Simulation summary

Calculations on stannite CuZn2GaSe4 with DFT-r2SCAN yield a formation energy per atom of -0.71 eV atom⁻¹.

With BEEF-vdW, we obtain for Hf6NiGa2 (P-62m, hexagonal) an electronic density of states near the Fermi level (within about 0.2 eV) of 1.032 states/eV per atom.

With DFT-r2SCAN, we obtain for RhCu4 (I4/mmm, tetragonal) a basal-plane ρe-ph at 300 K of 8.979 μΩ-cm, a ρph(300 K) along c of 12.73 μΩ-cm, an electron-phonon coupling constant λ of 0.297 and a mean free path of electrons at 300 K of 9.313 nm.

With DFT (LDA), we obtain for Li2HgSnSeTe3 (Cm, monoclinic) (+1.6% uniaxial strain along [010]) a calculated band gap Eg of 0.36 eV.

Calculations on Ca4MgTe5 (R-3m, rhombohedral) with DFT-HSE06 yield a CBM effective mass of 0.37 m_0.

Calculations on AlGaNP (P1, triclinic) with DFT-HSE06 yield a volume per atom of 15.2 Å³ per atom.

With PET-OMAD-S (machine-learned potential), we obtain for PdSn2 (Fm-3m, cubic) a volume per atom of 22.3 Å³ per atom. As measured, PdSn2 (I41/acd) has a volume of 21.37 Å³/atom (diffraction).

Calculations on BaSnN2 (I-42d, tetragonal) with DFT-PBEsol yield a hole effective mass mh* harmonically averaged over directions of 1.248 m_0, a shear modulus (VRH average) of 32.38 GPa, a Young's modulus (Voigt–Reuss–Hill average) of 86.44 GPa, an elastic constant C11 of 197.2 GPa and an elastic constant C12 of 68.11 GPa.

Calculations on Ca2AlTaO6 (Fm-3m, cubic) with r2SCAN+D3(BJ) yield a volume per atom of 11.2 Å³ per atom.

With r2SCAN+D3(BJ), we obtain for ordered SnS0.5Te1.5 (Cm, monoclinic) a crystal density of 4.903 g/cm3, an average nearest-neighbour interatomic distance of 2.609 Å, a length of lattice vector a of 13.72 Å, a length of lattice vector b of 6.845 Å, a lattice parameter c of 4.995 Å and a β angle of the conventional unit cell of 109.6 deg.

Calculations on spinel magnesium orthogermanate (+1% biaxial strain in the (001) plane) with DFT-PBEsol yield a total (electronic + ionic) dielectric constant of 8.8.

Calculations on FeCo2Sb (I4/mmm, tetragonal) (-1% biaxial strain in the (001) plane) with CHGNet 0.3.0 (machine-learned potential) yield a lowest zone-center optical phonon frequency (negative if imaginary) of 33.30 cm⁻¹.

Calculations on AsSCl (P63mc, hexagonal) with GAM yield a CBM effective mass of 0.48 m_0.

Calculations on K2HgGeSe4 (I-42m) with AM05 yield a formation energy per atom of -0.78 eV atom⁻¹.

Calculations on stannite CZGS (-1.5% biaxial strain in the (001) plane) with DFT-r2SCAN (remark: without LO-TO splitting) yield a top zone-centre optical mode of 381 cm⁻¹.

Calculations on Cu3TaS2Te2 (Cmm2, orthorhombic) (at 4 GPa) with WC yield a calculated band gap Eg of 1.09 eV.

Calculations on SrZn2GaGe (Fmm2, orthorhombic) with HSEsol yield a calculated band gap Eg of 0.00 eV.

Calculations on indium niobate (InNbO4) (C2/m, monoclinic) with DFT-r2SCAN yield a crystal density of 5.264 g/cm3, an average nearest-neighbour interatomic distance of 1.940 Å, a length of lattice vector a of 13.25 Å, a length of lattice vector b of 3.890 Å, a lattice parameter c of 6.967 Å and a β angle of the conventional unit cell of 107.3 deg.

With DFT-r2SCAN, we obtain for cubic barium fluoride (started as C2/m) a total energy relative to the CaF₂-type structure of 0.000 meV atom⁻¹.

With DFT-r2SCAN, we obtain for Ga4Al3Sb7 (R3m, rhombohedral) a lowest zone-center optical phonon frequency (negative if imaginary) of 28.63 cm⁻¹, an average lattice thermal conductivity at 300 K of 32.14 W m-1 K-1, a κL perpendicular to c at 300 K of 36.10 W m-1 K-1, a c-axis lattice thermal conductivity at 300 K of 24.21 W m-1 K-1 and a Tr(κL)/3 at 300 K with zero isotopic mass variance of 32.83 W m-1 K-1.

With DFT-HSE06, we obtain for CoNiZnSn (F-43m, cubic) (remark: doubtful) a lowest zone-center optical phonon frequency (negative if imaginary) of 155.6 cm⁻¹.

With PET-OMAD-S (machine-learned potential), we obtain for NbRhSn half-Heusler a volume per atom of 19.1 Å³ per atom. Measurements on it find a volume of 19.21 Å³/atom (diffraction).

Calculations on Ga4PAs2Sb (P-4m2, tetragonal) with DFT-PBEsol yield a hole effective mass mh* harmonically averaged over directions of 0.067 m_0, a shear modulus (VRH average) of 41.06 GPa, a Young's modulus (Voigt–Reuss–Hill average) of 102.4 GPa, an elastic constant C11 of 131.2 GPa and an elastic constant C12 of 24.31 GPa.

With DFT-HSE06, we obtain for Sr2CaMg3 (P4/mmm) (remark: doubtful: it includes the strain energy of another functional's geometry) a formation energy per atom of -0.05 eV atom⁻¹.